First-principles data

We ran DFT (PBEsol) on Ti3CrW2N6 (P-6) and found that its V/N is 10 Å^3/atom.
We ran rev-vdW-DF2 on GaB3N2Sb2 (R3m) and found that its density of states within about 0.2 eV of the Fermi energy is 0.134 states/eV per atom.
When ordered Si0.875Ge0.125 (P-43m) is calculated with DFT (PBE), the Hill shear modulus is 60.34 GPa, the Young's modulus (Voigt–Reuss–Hill average) is 146.5 GPa, the C11 is 147.0 GPa, the C12 is 54.44 GPa and the C44 is 72.04 GPa.
We ran PBE+D3(BJ) on P (Cmce) (+0.5% biaxial strain in the (010) plane) and found that its density of states within about 0.2 eV of the Fermi energy is 0.041 states/eV per atom, its energy relative to the unstrained structure is 0.393 meV/atom and its avg. in-plane stress (+ = tension) is 0.818 GPa.
When Ba2AlTaO6 (P4/mmm) (under biaxial strain of +1% in the (001) plane) is calculated with DFT (r2SCAN) (remark: doubtful), the direction-averaged hole mass mh (harmonic mean) is 1.394 m₀.
We ran DFT (PBEsol) on a 2D form of YInTe2Cl2 (+2.4% in-plane biaxial strain) and found that its me* is 0.77 m₀.
When LiAg7 (Fm-3m) is calculated with MACE-MPA-0 (machine-learned potential), the bulk elastic modulus is 73 GPa.
When Ta2W2C3N (Fmm2) (under biaxial strain of -4.5% in the (001) plane) is calculated with PET-MAD-S 1.6 (machine-learned potential), the V/N is 10 Å^3/atom.
We ran PET-OMat-S+D3(BJ) (machine-learned potential) on ordered Sc0.6Al0.4N (R-3m) (under biaxial strain of +1.6% in the (0001) plane) and found that its V/N is 10 Å^3/atom.
When TiS2 (P42/nmc) (under 8 GPa pressure) is calculated with DFT (LDA), the lowest zone-centre optic mode frequency (negative when imaginary) is -115.5 1/cm.
We ran DFT (PBEsol) on MgCdZn2S4 (P3m1) (ε = +3% along [0001], all other strain components zero) and found that its mean distance to the closest neighbouring atom is 2.388 angstrom, its min. S–1NN distance is 2.347 angstrom and its maximum distance from S to its first-shell neighbors is 2.552 angstrom.
We ran PBE+D3(BJ) on HfSSe (C2/m) (at 3 GPa) and found that its maximum distance from Hf to its first-shell neighbors is 2.641 angstrom and its change in cell volume is -6.706 %.
When tetragonal PbTiO3 (under biaxial strain of +1.2% in the (100) plane) is calculated with DFT (PBEsol) (remark: without LO-TO splitting), the maximum zone-center phonon frequency (no LO-TO splitting) is 667 1/cm. Experiment gives unstrained PbTiO3 (tetragonal perovskite, P4mm) a highest zone-centre phonon of 626.8 cm⁻¹ (ceramic, 300 K, unpolarised Raman).
When ordered Mg0.2Hg0.8O (R3m) is calculated with MACE-MPA-0 (machine-learned potential), the V/N is 17 Å^3/atom.
When a sheet of WSnSe4 is calculated with DFT (PBE), the E_vac − EF is 5.1 eV.
When Rb2Au2I5Cl (Cm) (under biaxial strain of -3% in the (100) plane) is calculated with DFT (r2SCAN) (remark: doubtful), the direction-averaged hole mass mh (harmonic mean) is 0.255 m₀.
We ran DFT (r2SCAN) on PbZnTe2 (R3m) and found that its V/N is 37 Å^3/atom.
We ran DFT (r2SCAN) on GaAgTe2 (P-421m) and found that its ρ is 6.797 g/cm³, its mean distance to the closest neighbouring atom is 2.809 angstrom, its a-axis lattice constant is 7.211 angstrom, its length of lattice vector c is 4.067 angstrom and its average nearest-neighbor distance at the 6-coordinate Ga site is 2.926 angstrom. Experimentally, GaAgTe2 (chalcopyrite, I-42d) has a density of 6.05 g/cm³ (X-ray).
When Zr3Mn3Sn2 (P-6m2) is calculated with AM05, the total magnetic moment per atom is 1.2 μ_B/atom.
We ran SevenNet-l3i5 (machine-learned potential) on B2 CuZn and found that its enthalpy of formation is -0.1 eV/atom. Experimentally, it has a formation enthalpy of -23.45 kJ/mol (β′, 298 K).
We ran CHGNet 0.3.0 (machine-learned potential) on PtCoB2 (I-4m2) (+1.5% biaxial strain in the (001) plane) and found that its energy relative to the unstrained structure is 1.484 meV/atom and its avg. in-plane stress (+ = tension) is 1.029 GPa.
When ordered MgTe0.5S0.5 (P-4m2) is calculated with DFT (PBEsol), the computed bandgap is 1.6 eV.
When NaPO3 (R-3c) (under biaxial strain of +3% in the (0001) plane) is calculated with DFT (PBE), the energy relative to the unstrained structure is 4.917 meV/atom and the avg. in-plane stress (+ = tension) is 1.877 GPa.
We ran DFT (PBE) on Mg4Zn3O7 (R3m) and found that its a-axis lattice constant is 3.033 angstrom, its length of lattice vector c is 51.91 angstrom, its ρ is 4.882 g/cm³ and its mean distance to the closest neighbouring atom is 2.134 angstrom.
We ran DFT (PBEsol) on WMo3N4 (P-3m1) (-2% biaxial strain in the (0001) plane) and found that its V/N is 10 Å^3/atom.
When ZrTiPtSe6 (R3) (cell parameters taken from ZrSnPtSe6) is calculated with DFT (PBE), the direction-averaged hole mass mh (harmonic mean) is 0.544 m₀.
When AgBiO2 (P4mm) is calculated with r2SCAN+D3(BJ), the computed direct gap Eg,dir is 0.714 eV.
When ordered CdS0.5Se0.5 (P4/mmm) (under 2 GPa pressure) is calculated with DFT (r2SCAN) (remark: doubtful), the density of states within about 0.2 eV of the Fermi energy is 0.021 states/eV per atom.
We ran DFT (PBE) on LiPbTiH6 (P4/nmm) and found that its total magnetic moment per atom is 0.1 μ_B/atom.
When TiNiSi4 (R-3m) is calculated with MACE-MPA-0 (machine-learned potential), the Hill shear modulus is 64.16 GPa, the Young's modulus (Voigt–Reuss–Hill average) is 160.9 GPa, the C11 is 167.5 GPa, the C12 is 74.20 GPa, the C13 is 60.24 GPa and the C33 is 270.3 GPa.
When Cd2AsBr (P3m1) is calculated with AM05, the C44 is 4.14 GPa.
We ran DFT (PBE) on Co2Pd2GeSi3 (Pm) (remark: doubtful: it includes the strain energy of another functional's geometry) and found that its enthalpy of formation is -0.5 eV/atom.